First-principles data

| compound | space group | system | functional | remark | result | measured |
|---|---|---|---|---|---|---|
| Ca₂ZrSnO₆ | Pmm2 | - | SevenNet-l3i5 (machine-learned potential) | - | softest optical mode frequency at q = 0 (negative if unstable) 32.85 cm-1 | - |
| rocksalt InN | - | - | DFT (PBEsol) | - | G_VRH 106.8 GPa; Hill-averaged Young's modulus 265.8 GPa; single-crystal elastic constant C11 288.6 GPa; single-crystal elastic constant C12 115.4 GPa; single-crystal elastic constant C44 122.9 GPa; VRH Poisson's ratio 0.244 | - |
| K₄CdAs₂ | R3̄m | lattice parameters set to K₄ZnAs₂ values | DFT (PBEsol) | - | compression modulus 20 GPa | - |
| NiHf₂ | Fm3̄m | - | r2SCAN meta-GGA | - | electronic density of states near the Fermi level (within about 0.2 eV) 1.477 states/eV per atom | - |
| cubic pyrochlore Ca₂Ta₂O₇ | - | under biaxial strain of +0.75% in the (111) plane | HSE06@PBE | - | theoretical band gap 4.30 eV | - |
| HgCdSeTe | R3m | - | DFT (PBEsol) | without LO-TO splitting | maximum zone-center phonon frequency (no LO-TO splitting) 160 cm-1 | - |
| Ge₉SnSi₂ | Cm | +4.5% [010] uniaxial strain, lateral dimensions fixed | DFT (PBEsol) | - | strain energy Es 18.23 meV per atom; uniaxial normal stress (compression negative) 5.323 GPa | - |
| Ba2ZnTeO6 | Fm-3m | - | r2SCAN meta-GGA | - | CBM effective mass 0.24 m₀ | - |
| WSSe | P3̄m1 | - | HSE06@PBE | - | theoretical band gap 1.20 eV | WSSe (P3m1): optical gap 1.89 eV (film, 1 layer, 4 K, reflectance contrast and photoluminescence) |
| anatase TiO₂ | I4₁/amd | - | GFN1-xTB (tight binding) | - | average volume per atom 10.2 Å³ per atom | volume 11.36 Å³/atom (diffraction) |
| Pb₂SrHfO₆ | Fm3̄m | - | DFT (PBEsol) | - | crystallographic density Dx 7.976 g/cm3; average nearest-neighbor distance 2.259 Å; a-axis lattice constant 8.648 Å; average nearest-neighbor distance at the 6-coordinate Hf site 2.024 Å | - |
| HfTi | Pm-3m | - | DFT (PBEsol) | - | electronic density of states near the Fermi level (within about 0.2 eV) 2.140 states/eV per atom; average Fermi velocity 3.053 10⁵ m/s; total-energy difference E − E_C2 110.0 meV per atom | - |
| InTe | C2/m | - | PBE+D3(BJ) | - | ΔHf -0.27 eV atom⁻¹ | InTe (I4/mcm): formation enthalpy -17.2 kcal/mol (298 K) |
| Hf₂SnSiO₈ | I4̄m2 | +2.4% [110] uniaxial strain, lateral dimensions fixed | DFT (PBEsol) | - | theoretical band gap 3.12 eV | - |
| La2Y3LuO9 | Cm | - | SevenNet-0 (machine-learned potential) | without LO-TO splitting | maximum zone-center phonon frequency (no LO-TO splitting) 572 cm-1 | - |
| Ga₃AlAs₃Sb | Amm2 | - | PET-OMAD-S+D3(BJ) (machine-learned potential) | - | compression modulus 65 GPa | - |